Calculated properties

## anti-bixbyite zinc nitride, Ga-on-Zn substitution, 1 in 24
AM05 results
remark: doubtful: it includes the strain energy of another functional's geometry
substitution energy: 0.1 eV

## trigonal Ru9Ir5 [P3m1, trigonal], Cu-on-Ir substitution (site 2 of 5), 6.67% Cu
DFT-HSE06 results
density of states within about 0.4 eV of the Fermi level: 0.693 states/eV per atom

## Zr4RuRh [P4/mmm], (110) surface, 4.6 Å film
DFT-r2SCAN results
theoretical band gap: 0.0 eV

## niobium monoxide, (110) slab, about 10 Å thick, with W for the outermost Nb
vdW-DF2 results
work function: 4.1 eV

## tetragonal MnFe4PdNi4 [P4mm, tetragonal], Pt-on-Fe substitution (site 2 of 4), 25% Pt
DFT-PBEsol results
lattice constant a: 2.597 Å
lattice constant c: 17.67 Å
mean distance from the doped site to its 12 nearest neighbours: 2.620 Å
change in volume per atom: 4.324 %

## monoclinic Cs5H4Br [C2/m, monoclinic]
DFT-r2SCAN results
formation energy: -0.6 eV per atom

## AgBiOSe [P4/nmm], (101) surface, 7.3 Å film
DFT-r2SCAN results
electron affinity: 4.4 eV

## tetragonal SrPd2Si2(100) [I4/mmm, tetragonal], 6.4 Å film
HSEsol results
density of states within about 0.2 eV of the Fermi level: 0.357 states/eV per atom

## Ir4In3Sn3 [P2/m]
DFT (LDA) results
density of states within about 0.4 eV of the Fermi level: 0.400 states/eV per atom

## tetragonal CaCo2P2 [P4/nmm, tetragonal]
DFT-r2SCAN results
volume: 14 Å³ per atom

## Sn3Si4Ge7 [Imm2], Pb substituting for Si (site 4 of 4), 1 in 8
r²SCANh results
theoretical widest gap near the Fermi level: 0.587 eV
theoretical gap between filled and empty levels: 0.587 eV

## hexagonal Sr2Au3Al6(10-10) [P-62m, hexagonal], 6.9 Å film
DFT-PBEsol results
surface energy: 1.1 J/m²

## tetragonal Pd4Te(110) [P-421c, tetragonal], 11.4 Å film
DFT-HSE06 results
remark: doubtful: it includes the strain energy of another functional's geometry
surface energy: 1.1 J/m²

## orthorhombic strontium selenite(100) [Pnma, orthorhombic], 12.5 Å film
DFT-PBEsol results
electron affinity: 2.1 eV

## trigonal Nb4RuRhAl6 [P-3m1, trigonal]
PET-MAD-S 1.6 (machine-learned potential) results
shear modulus (Hill average): 95.47 GPa
Young's modulus (Hill average): 241.0 GPa
highest zone-centre vibration of the computed cell: 526.9 cm⁻¹
energy of mixing from Nb2RhAl3 and Nb2RuAl3 in the P63/mmc structure: -0.614 meV/atom
Poisson's ratio (Hill average): 0.262
longitudinal speed of sound in a polycrystal: 6.674 km/s

## triclinic Ge6Si9Sb [P1, triclinic], middle pair
DFT-HSE06 results
remark: doubtful: it includes the strain energy of another functional's geometry
interaction energy of the pair (negative for attraction): 0.315 eV

## Ni2AuAgSn4 [C2/m]
DFT-PBEsol results
bulk modulus: 106 GPa

## orthorhombic FeRu3Zn12 [Amm2, orthorhombic]
HSE12s results
density of states within about 0.4 eV of the Fermi level: 0.196 states/eV per atom
spin polarisation near the Fermi level: 16.64 %
largest spin moment on one atom: 3.034 μB

## Y4InSe3 [I4/mmm]
PET-MAD-S 1.6 (machine-learned potential) results
bulk modulus: 73 GPa

## monoclinic La4SbAs2Te [P2/m, monoclinic], neutral La-site vacancy (next to 3 As, 1 Sb and 2 Te), 32-atom cell
DFT-r2SCAN results
density of states within about 0.4 eV of the Fermi level: 0.169 states/eV per atom

## tetragonal Y2Cu3Zn4Al [P-4m2, tetragonal], neutral Al self-interstitial, 40-atom cell, from the pure elements
SOGGA results
remark: doubtful: it includes the strain energy of another functional's geometry
formation energy: 0.4 eV

## monoclinic Zr2S3Se [C2/m, monoclinic], Te-on-Se substitution, 1 in 6
r²SCAN+D3(BJ) results
substitution energy: 0.9 eV

## monoclinic WMoS2Se2 [C2/m, monoclinic], two-dimensional crystal, 2 layers
HSE06+D3 results
theoretical smallest direct gap: 2.144 eV
lab value: WMoS2Se2 (alloy, P63/mmc): optical gap = 1.74 eV (nanostructure, UV-Vis absorbance)

## orthorhombic TiCo3Al2(010) [Cmmm, orthorhombic], 18.3 Å film
PET-OMat-S (machine-learned potential) results
surface energy: 2.1 J/m²

## rhombohedral HgGa4As4S [R3m, rhombohedral]
DFT-PBEsol results
formation energy: -0.3 eV per atom

## monoclinic Sn4SeTe3 [P2/c, monoclinic], neutral Te antisite on the Se site, 32-atom cell, from the pure elements
DFT-HSE06 results
remark: doubtful: it includes the strain energy of another functional's geometry
formation energy: 0.1 eV

## monoclinic Ge3SnSiC3 [Cm, monoclinic]
DFT-HSE06 results
theoretical band gap: 0.6 eV

## orthorhombic Ca2Ag [Pnma, orthorhombic], neutral Ca self-interstitial, 24-atom cell, Ca-rich
DFT-HSE06 results
remark: doubtful: it includes the strain energy of another functional's geometry
formation energy: 1.8 eV

## cubic Ta3Sn [Pm-3n, cubic], Cd-on-Ta substitution, 1 in 24
DFT-r2SCAN results
density of states within about 0.4 eV of the Fermi level: 0.740 states/eV per atom

## tetragonal Hf2CoGe2(100) [P4/mbm, tetragonal], 12.4 Å film
DFT-HSE06 results
remark: doubtful: it includes the strain energy of another functional's geometry
surface energy: 1.8 J/m²

## monoclinic Cs2ZrCl4Br2(100) [C2/m, monoclinic], 12.8 Å film
TM results
remark: doubtful: it includes the strain energy of another functional's geometry
surface energy: 0.1 J/m²

## Rb2CdSnTe4 [I-42m], (100) surface, 13.1 Å film
HISS results
remark: doubtful: it includes the strain energy of another functional's geometry
surface energy: 0.2 J/m²